Within r2SCAN+rVV10, PtSnTe4 in P2/m is found to have a V/N of 28.3 A^3/atom.
Ba6Sr8Ir in R-3 was studied in r2SCAN, where its V/N equals 57.1 A^3/atom.
Within r2SCAN, Ag2PO4 in P2_1/m is found to have a V/N of 15.1 A^3/atom.
Y2Pd3AgSn4 in P-4m2 was studied in r2SCAN, where its V/N equals 21.9 A^3/atom.
NbV3C2 in Imma was studied in r2SCAN, where its V/N equals 11.9 A^3/atom.
Ce2MnScS6 in R3 was studied in r2SCAN, where its V/N equals 23.5 A^3/atom.
Within r2SCAN+rVV10, C2H10AlN in P21/c is found to have a V/N of 9.0 A^3/atom. In experiments on it, the volume is 9.77 Å³/atom (150 K, diffraction).
Within r2SCAN, NaTlCrO4 in P21/m is found to have a V/N of 16.9 A^3/atom.
Co3NiSi4 in R3 was studied in r2SCAN, where its V/N equals 10.6 A^3/atom.
Within r2SCAN, Ti5Ge3N in P6_3/mcm is found to have a V/N of 14.2 A^3/atom.
La5PtIn2 in Pbam was studied in r2SCAN, where its V/N equals 32.6 A^3/atom.
Within r2SCAN, Ba2Pd4InAs3 in P-4m2 is found to have a V/N of 21.8 A^3/atom.
AuGaI4 in I-4 was studied in r2SCAN+rVV10, where its V/N equals 37.1 A^3/atom.
TlFeHfS3 in Cmcm was studied in r2SCAN, where its V/N equals 21.6 A^3/atom.
YFe2As2 in I4/mmm was studied in r2SCAN, where its V/N equals 17.6 A^3/atom.
Within r2SCAN+rVV10, Cs6Au2OCl2 in C2/m is found to have a V/N of 42.9 A^3/atom.